Computed values

[HSE06@PBE] MgGeN2 in R-3m: computed band gap = 3.61 eV; vs experimental value: MgGeN2 (Pna21): band gap = 4.28 eV (film, optical transmittance)
[GW (G0W0 from PBE)] rock-salt NaF, under uniaxial strain of +2% in the [111] direction: computed band gap = 10.47 eV; vs experimental value: unstrained NaF (Fm-3m): band gap = 11.5 eV
[optB88-vdW] Cs2HfI6 in Fm-3m: computed band gap = 2.09 eV
[PBEsol0] RbICl2 in R-3m, on the lattice of CsICl2: computed band gap = 3.87 eV
[WC] Ti in P6/mmm, +1.5% shear strain between [11-20] and [0001]: computed band gap = 0.00 eV; vs experimental value: unstrained Ti (hexagonal): band gap = 0 eV (a metal, no gap)
[SCAN] tetragonal RbN3 in P4/mmm: computed band gap = 4.26 eV
[PBEsol+SOC] zinc-blende CdTe in F-43m, +1% biaxial strain in the (001) plane: computed band gap = 0.32 eV; vs experimental value: unstrained CdTe (sphalerite, F-43m): band gap = 1.5 eV (at Γ)
[GW (G0W0 from PBE)] zinc-blende AlP in F-43m, (001) biaxial strain, ε = +2.4%: computed band gap = 2.03 eV; vs experimental value: unstrained AlP (cubic, F-43m): band gap = 2.4 eV (298 K)